We ran GGA-PBEsol on the (010) surface of W2Mo (Fmmm) (8.9 Å film) and found that its density of states N(E) averaged over approximately EF ± 0.2 eV is 0.842 states/eV per atom. When a (110) film of ZnSe (about 10 Å thick, with O for the outermost Se) is calculated with HSE06@PBE, the ionization energy is 5.92 eV. When a neutral Te vacancy (next to 3 Sb) in a sheet of SbInSeTe2 (35-atom cell, from the pure elements) is calculated with DFT-LDA (remark: doubtful: it includes the strain energy of another functional's geometry), the E_f is 1.34 eV. When RhCo (No. 187) is calculated with PET-OMat-S (machine-learned potential) (remark: without LO-TO splitting), the highest optical phonon frequency at Γ is 256 cm^-1. Experimentally, NaCl (Fm-3m) has a bulk modulus of 24 GPa (300 K). We ran MACE-MPA-0 (machine-learned potential) on NaCl and found that its bulk modulus is 21 GPa. When a (11-20)-oriented AuAsTe2 surface (No. 156) (7.0 Å thin film) is calculated with GGA-PBEsol, the average distance from each atom to its closest neighbor is 2.615 Å, the slab thickness between the outermost nuclei is 4.964 Å and the minimum interatomic distance is 2.595 Å. We ran GGA-PBEsol on a (100)-oriented Ti2Pt2AlAs surface (No. 31) (5.8 Å thin film) (remark: doubtful: the cells may differ in a second way, such as a distortion that only some of them made, so their differences needn't come from the stated change) and found that its density of states N(E) averaged over approximately EF ± 0.2 eV is 0.838 states/eV per atom. We ran PET-OMAD-S (machine-learned potential) on HfTaNbC3 (No. 44) and found that its Hill-averaged shear modulus GH is 156.8 GPa, its Hill-averaged Young's modulus is 394.6 GPa, its VRH Poisson's ratio is 0.259, its longitudinal acoustic velocity (polycrystalline average) is 6.354 km s⁻¹, its speed of sound (shear waves, polycrystal) is 3.626 km s⁻¹ and its θD from the mean sound velocity is 534.0 K. We ran WC on Cu_{i} (q = 0) in InAs (32-atom simulation cell, In-rich chemical potentials) (remark: doubtful: it includes the strain energy of another functional's geometry) and found that its E_f is 1.87 eV. We ran HSE06@PBE on a (110)-oriented chalcopyrite AgInTe2 surface (4.6 Å thin film) and found that its ionization energy is 5.90 eV. When InP (F-43m) is measured, a = 5.869 Å (zincblende, table headed low temperature) and the density is 4.79 g/cm³ (theoretical density). When zinc-blende InP (F-43m) is calculated with GGA-PBE, the a is 5.959 Å, the D_calc is 4.577 g/cm³, the average distance from each atom to its closest neighbor is 2.580 Å and the average distance d_avg from In to the 4 nearest atoms is 2.580 Å. In experiments on SnTe (Fm-3m), the shear modulus is 20.8 GPa (isotropic average of measured elastic constants), the Young's modulus is 51.2 GPa (ultrasonic pulse echo), the C11 is 112.5 GPa (298 K), the C12 is 2.1 GPa (298 K), the C44 is 11.72 GPa (298 K) and the Poisson's ratio is 0.267 (isotropic average of measured elastic constants). When rock-salt SnTe is calculated with r2SCAN+rVV10, the Hill-averaged shear modulus GH is 31.87 GPa, the Hill-averaged Young's modulus is 77.83 GPa, the elastic constant C11 is 136.2 GPa, the elastic constant C12 is 1.65 GPa, the elastic constant C44 is 18.32 GPa and the VRH Poisson's ratio is 0.221. We ran GGA-PBE on a (11-20)-oriented AuCu3 surface (No. 166) (8.1 Å thin film) (remark: doubtful: the k-mesh, or the interpolation on it, may be too coarse) and found that its density of states N(E) averaged over approximately EF ± 0.2 eV is 0.321 states/eV per atom. When the (100) surface of orthorhombic Bi2Se3 (Pnma) (11.7 Å film) is calculated with GGA-PBE, the CBM depth below vacuum is 4.37 eV. When a (001)-oriented Al4GeO8 surface (No. 12) (15.1 Å thin film) is calculated with r²SCAN, the CBM depth below vacuum is 4.09 eV. In the lab, Ga (Cmce) shows a mean surface energy of 0.77 J/m² (293 K). We ran PBE+D3(BJ) on a (010)-oriented Ga-I surface (7.7 Å thin film) (remark: doubtful: it includes the strain energy of another functional's geometry) and found that its surface energy per unit area is 0.98 J/m^2. We ran GGA-PBEsol on a (010)-oriented SnIn surface (No. 12) (11.8 Å thin film) and found that its surface energy per unit area is 0.44 J/m^2. When a (11-20)-oriented NiZnSe2 surface (No. 166) (7.2 Å thin film) is calculated with GGA-PBE, the density of states N(E) averaged over approximately EF ± 0.2 eV is 0.732 states/eV per atom. We ran PET-OMAD-S (machine-learned potential) on ordered Cu2Zn0.5Hg0.5SiSe4 (No. 5) and found that its volume per atom is 21.4 Å3/atom. When the (100) facet of petříčekite (CuSe2) (7.6 Å thin film) is calculated with r²SCAN, the density of states N(E) averaged over approximately EF ± 0.2 eV is 0.624 states/eV per atom. We ran r2SCANh on ordered Na0.5Li0.5TaO3 (No. 146) and found that its calculated band gap Eg is 5.97 eV. In experiments on undoped SbSeI (Pnma), the band gap is 1.71 eV. We ran r2SCAN+D3(BJ) on F_{i} (q = 0) in SbSeI (No. 62) (periodic cell with 24 atoms) and found that its calculated largest energy gap near the Fermi level is 0.915 eV and its calculated E_LUMO − E_HOMO is 0.000 eV. When Y_{Zr} (site 1 of 2) in ordered Hf0.25Zr0.75O2 (No. 115) (Y doping level: 16.7%) is calculated with GGA-PBE (remark: doubtful), the total magnetic moment per cell is 0.998 μ_B. We ran GGA-PBEsol on Cr_{V} in TiVSi4 (No. 11) (substituted fraction x = 1/4) and found that its density of states N(E) averaged over approximately EF ± 0.4 eV is 0.456 states/eV per atom.